[r2SCAN] RuZn4Zr (111) (space group No. 216) (remark: may be polar): surface energy = 1.8 J/m²
[r2SCAN] InScTe3 (space group No. 160): formation enthalpy = -0.9 eV/atom
[r2SCAN] AlFeMn (space group No. 129): density ρ = 5.70 g/cm³, energy above the convex hull of competing phases = 45 meV atom⁻¹, cohesive energy = 4.02 eV/atom, N(EF) = 0.51 per eV per atom
[r2SCAN] gamma-O5Ti3: magnetization M = 0.2 μ_B/atom
[r2SCAN] TiCrMn (space group Amm2), (001) surface: surface energy = 2.2 J/m²
[r2SCAN] MgPt2Si2 (space group No. 129): V/N = 16 Å^3/atom
[PBEsol+DMFT at 600 K with a fixed double counting, paramagnetic] C15 Ni2Y, double counting: fixed, bands: pbesol, kelvin: 600: Eg (DMFT, paramagnetic) = 0.0 eV, DFT+DMFT mass enhancement factor = 1.22, linear specific-heat coefficient γ (DMFT, per f.u.) = 3.1 mJ/(mol K²), largest screened local moment along one axis from paramagnetic DMFT = 0.04 μB, maximum DMFT instantaneous local moment √⟨m_z²⟩ = 1.02 μB
[r2SCAN] Na2MnTiS4 (space group P2/m): V/N = 19 Å^3/atom
[HSE06] Rb2Te5 (space group No. 12): calculated bandgap = 0.8 eV
[r²SCAN+rVV10] Na2Cu2Si4O11·2H2O (space group P-1): shear modulus μ = 38 GPa, elastic modulus = 97 GPa
[HSE06] MgInF5 (space group C2/c): calculated minimum direct band gap = 7.14 eV, calculated SOC-corrected band gap = 7.14 eV
[PBEsol+DMFT at 600 K with a fixed double counting, paramagnetic] Co6TeY12 (space group No. 204): Eg (DMFT, paramagnetic) = 0.0 eV, DFT+DMFT mass enhancement factor = 1.17, linear specific-heat coefficient γ (DMFT, per f.u.) = 43.0 mJ/(mol K²), maximum DMFT instantaneous local moment √⟨m_z²⟩ = 1.42 μB, largest screened local moment along one axis from paramagnetic DMFT = 0.16 μB
[r2SCAN] F5K2Sb (space group No. 63): V/N = 17 Å^3/atom [expt.: volume 17.31 Å³/atom (diffraction)]
[HSE06] B4O7Sr (space group No. 31): calculated minimum direct band gap = 9.59 eV, calculated SOC-corrected band gap = 9.22 eV [expt.: optical gap 10.33 eV (orthorhombic Pmn21, optical absorption edge)]
[HSE06] CrLiO4Ti (space group No. 74): V/N = 10 Å^3/atom
[r²SCAN+rVV10] NaCo(SO4)2 (space group C2/m), no spin: calculated bandgap = 1.6 eV